Computed values

crystal; symmetry; system; theory; remark; result; experiment
aluminium antimonide; No. 194; -; LDA; without LO-TO splitting; highest zone-center phonon 269 cm⁻¹; AlSb (F-43m): highest zone-centre phonon 319 cm⁻¹ (infrared reststrahlen reflectivity)
1T-palladium diselenide; -; at 5 GPa; PBEsol+DMFT; -; "largest lasting moment of a d shell in the paramagnet 0.033 μB; largest instantaneous moment of a d shell 0.936 μB; mass enhancement of the quasiparticles 1.031"; -
NaK₂RbI₄; No. 10; -; QSGW; -; calculated band gap 6.66 eV; -
Ni₂YLa₂; No. 65; -; MACE-MPA-0 (machine-learned potential); -; lowest optical phonon at the zone centre (negative if imaginary) 63.33 cm⁻¹; -
Ga₃CuP₂Se₂; No. 115; -; AM05; -; formation energy -0.43 eV per atom; -
MgSe; P42/mnm; -; r2SCAN+SOC; -; calculated smallest direct gap 3.230 eV; MgSe (zinc blende, F-43m): band gap 4.05 eV (300 K)
HfPtS2Se2; P3m1; -; r2SCAN-L; doubtful: it includes the strain energy of another functional's geometry; formation energy -1.01 eV per atom; -
TiNbGeSi₃; No. 5; -; HSE06; -; formation energy -0.55 eV per atom; -
magnesium ditantalate; No. 44; -; MACE-MPA-0 (machine-learned potential); -; "shear modulus (Hill average) 88.90 GPa; Young's modulus (Hill average) 226.3 GPa; Poisson's ratio (Hill average) 0.273; longitudinal speed of sound in a polycrystal 6.315 km/s; transverse speed of sound in a polycrystal 3.530 km/s; elastic Debye temperature 504.5 K"; -
TiYF₆; No. 225; -; LDA; without LO-TO splitting; highest zone-center phonon 642 cm⁻¹; -
AlNiRuMn; No. 216; -; mBEEF; -; formation energy -0.52 eV per atom; -
Al7GaC2O8; Cm; -; LDA; -; formation energy -2.36 eV per atom; -
Al₂In₂N₃As; No. 6; -1% biaxial strain in the (001) plane; r2SCAN; -; lowest optical phonon at the zone centre (negative if imaginary) 60.60 cm⁻¹; -
RhNbSi; No. 216; on the lattice of NbRhGe; HSE06; -; calculated smallest direct gap 1.572 eV; -
MnFeO₃; No. 148; -; r2SCAN; without LO-TO splitting; highest zone-center phonon 592 cm⁻¹; -
BaMn2SbAs; I4mm; -; v2-sregTM; not the ground state; magnetic moment 0.88 μB per atom; -
Zn₂OS; No. 122; -2.4% biaxial strain in the (100) plane; MACE-MPA-0 (machine-learned potential); -; "energy relative to the unstrained cell 5.301 meV/atom; mean in-plane stress, positive in tension -2.285 GPa"; -
TaCaBa₂Se₆; No. 12; -; r2SCAN; -; "density 5.519 g/cm³; mean distance to the nearest neighbour 2.730 Å; lattice constant a 12.95 Å; lattice constant b 6.949 Å; lattice constant c 7.950 Å; β of the conventional cell 125.4 °"; -
Au₂WTi₅; No. 115; -; mBEEF; -; formation energy -0.39 eV per atom; -
GaNiTa; No. 216; -1% biaxial strain in the (001) plane; B1WC; -; "calculated smallest direct gap 0.641 eV; energy relative to the unstrained cell 3.679 meV/atom; mean in-plane stress, positive in tension -3.598 GPa"; -
Al₉Sc₂Zr; No. 164; -; HSE06; -; density of states within about 0.4 eV of the Fermi level 0.268 states/eV per atom; -
SrCsCO₃F; No. 187; +1.5% biaxial strain in the (11-20) plane; PBEsol+D3(BJ); -; volume 17.1 Å³ per atom; -
Au3Ag; Pmm2; at 4.5 GPa; PET-OMat-S (machine-learned potential); -; lowest optical phonon at the zone centre (negative if imaginary) 46.27 cm⁻¹; -
LaCsS₂; No. 160; -; r2SCAN; -; formation energy -2.17 eV per atom; -